Computed values

ScInGa2O6 (space group P3m1)
functional: HSEsol
calculated smallest direct gap: 3.548 eV

PtPdSi (space group F-43m, no. 216), +1.5% biaxial strain in the (001) plane
functional: GGA-PBEsol
calculated band gap: 0.0 eV

silicon dioxide (space group Ima2, no. 46), -1.2% biaxial strain in the (001) plane
functional: GGA-PBEsol
volume: 18 Å³ per atom
expt.: unstrained SiO2 (P3221): volume = 12.56 Å³/atom (diffraction)

HCoSe2 (space group Cmcm, no. 63)
functional: GGA-PBEsol
density: 5.624 g/cm³
mean distance to the nearest neighbour: 2.048 Å
lattice constant a: 3.553 Å
lattice constant b: 15.47 Å
lattice constant c: 4.682 Å
mean distance from the Co site to its 6 nearest neighbours: 2.364 Å

TiFeTe4 (space group P2/m), -3% biaxial strain in the (100) plane, other dimensions held
functional: rVV10
remark: doubtful
energy relative to the unstrained cell: 15.62 meV/atom

HfV3O8 (space group Cm, no. 8)
functional: revPBE
net moment: 0.2 μB per atom

scandium tantalate (space group P-4m2, no. 115)
functional: GGA-PBEsol
lowest optical phonon at the zone centre (negative if imaginary): -119.4 cm⁻¹

cubic perovskite calcium manganate
functional: DFT-LDA
remark: not the ground state
volume: 10 Å³ per atom

zinc-blende indium(III) antimonide
functional: GGA-PBE
remark: without LO-TO splitting
top optical phonon: 165 cm⁻¹
expt.: highest zone-centre phonon = 179.6 cm⁻¹ (zincblende, 300 K, polarized micro-Raman)

ZrW2Mo (space group P2/m, no. 10), at 10 GPa
functional: LAK
density of states within about 0.2 eV of the Fermi level: 0.752 states/eV per atom
mean Fermi velocity: 4.939 10⁵ m/s

germanium antimonide (space group Fm-3m, no. 225), +3% biaxial strain in the (001) plane, other dimensions held
functional: GGA-PBE
remark: doubtful
density of states at the Fermi level: 0.568 states/eV per atom

AlBP2 (space group P3m1, no. 156)
functional: PBE+D3(BJ)
volume: 14 Å³ per atom